DFT results

V2CAs2 (#166), (0001) in-plane biaxial strain of +1.5%, no out-of-plane cell relaxation by r2SCAN+D3(BJ) -> energy relative to the unstrained cell 6.060 meV/atom, mean in-plane stress, positive in tension 4.465 GPa
ordered Sn0.25Ge0.125Si0.625 (#35) by SevenNet-0 (machine-learned potential) -> lowest optical phonon at the zone centre (negative if imaginary) 81.07 cm⁻¹
half-Heusler ZrPdPb by GW (G0W0 from LDA) -> computed band gap 0.55 eV
Hf2PdSi2 (#12) by LDA -> density of states within about 0.2 eV of the Fermi level 0.405 states/eV per atom
Sc2VAlO6 (#146) by SevenNet-l3i5 (machine-learned potential) (remark: without LO-TO splitting) -> highest zone-center phonon 620 cm-1
CrSn2 (#180), biaxial ε∥ = +0.75%, (0001) plane by r²SCAN (remark: doubtful) -> volume 22.7 Å³/atom [experimental value: unstrained CrSn2 (Fddd): volume = 19.60 Å³/atom (diffraction)]
Ga2BiSb (#25) by r²SCAN -> computed band gap 0.00 eV
AgIn3P2Te2 (P-4m2) by GGA-PBEsol -> computed band gap 0.00 eV
Li2MnSnSe4 (#82), biaxial ε∥ = +3%, (110) plane by r²SCAN (remark: doubtful) -> electron effective mass 0.55 m_e
Ge3Te4 (R-3m) by vdW-DF -> computed band gap 0.00 eV
ordered Sn0.1Ge0.3Si0.6 (#44) by GGA-PBEsol -> shear modulus (Hill average) 49.20 GPa, Young's modulus (Hill average) 122.3 GPa, Poisson's ratio (Hill average) 0.243, Vickers hardness (empirical estimate) 7.430 GPa, longitudinal speed of sound in a polycrystal 6.164 km/s, transverse speed of sound in a polycrystal 3.593 km/s
Pu2C3-type diyttrium tricarbide, +2.4% uniaxial strain parallel to [001] by PET-OMat-S (machine-learned potential) -> energy relative to the unstrained cell 4.964 meV/atom, uniaxial stress, positive in tension 4.627 GPa
PdSnSe4 (C2/m), started as P-1 by r²SCAN (remark: doubtful: it includes the strain energy of another functional's geometry) -> formation energy -0.37 eV/atom
KNbO3 (Pm-3m), +1% uniaxial strain along [001] by AK13 -> onset of strong absorption (10 per μm) 2.718 eV, reflectance at 589 nm 20.36 %, refractive index at 589 nm 2.645, extinction coefficient at 589 nm 0.000, refractive index at 193 nm 1.579, extinction coefficient at 193 nm 0.737 [experimental value: unstrained KNbO3 (Amm2): refractive index = 2.2 (single crystal, at 633 nm)]
ordered Sn0.5Ge2.5Pb (#25) by GGA-PBEsol -> density of states within about 0.2 eV of the Fermi level 0.142 states/eV per atom
PtFe4Ni3 (C2), +4.5% uniaxial strain along [100], other dimensions held by GGA-PBEsol -> magnetic moment 1.62 μB/atom
La2Ir5PtCd (Cm), at 5 GPa by r²SCAN -> volume 18.9 Å³/atom
ZnSc2O (#166) by HSE (remark: without LO-TO splitting) -> highest zone-center phonon 392 cm-1
Mg4Ir8Al3Si (#221) by SevenNet-l3i5 (machine-learned potential) (remark: without LO-TO splitting) -> highest zone-center phonon 420 cm-1
Cd4MgHgSe4Te2 (#25) by r2SCAN0+SOC -> computed band gap 1.85 eV
elemental fluorine (#12) by DD-PBE0 -> computed band gap 11.79 eV
PbS2O8 (#12) by LDA (remark: doubtful: it relaxed to a cell whose proportions differ from the given one's by over 8%) -> electron effective mass 1.27 m_e
LaAgPb2Al (I-4m2) by PET-OMat-S (machine-learned potential) -> volume 27.0 Å³/atom
VSb3S8 (#166) by vdW-DF (remark: doubtful: it includes the strain energy of another functional's geometry) -> formation energy -0.39 eV/atom
Rb2ScAlF4Cl4 (#139) by GGA-PBEsol -> formation energy -2.78 eV/atom
ordered In0.25Al0.75Sb0.75As0.25 (#156), biaxial ε∥ = +1%, (11-20) plane by HSE -> computed smallest direct gap 0.289 eV, energy relative to the unstrained cell 2.440 meV/atom, mean in-plane stress, positive in tension 1.177 GPa
Na2ZnSiS4 (#7) by r2SCANh -> computed smallest direct gap 4.627 eV
Sr2B2SiO7 (#113) by SCAN -> electron effective mass 0.56 m_e
RhAgCu5Al (#25), shear strain of +1.12% between the [010] and [001] directions by N12 -> density of states within about 0.2 eV of the Fermi level 0.389 states/eV per atom
Cd6Ag2Ga (#164) by GGA-PBEsol -> volume 19.4 Å³/atom
Mo6Al7 (#166), -2% uniaxial strain parallel to [0001] by GGA-PBEsol -> volume 14.5 Å³/atom
NaAu3MnTe4 (#215) by r2SCAN+SOC -> largest spin moment on one atom 4.028 μB, largest orbital moment on one atom, in size 0.026 μB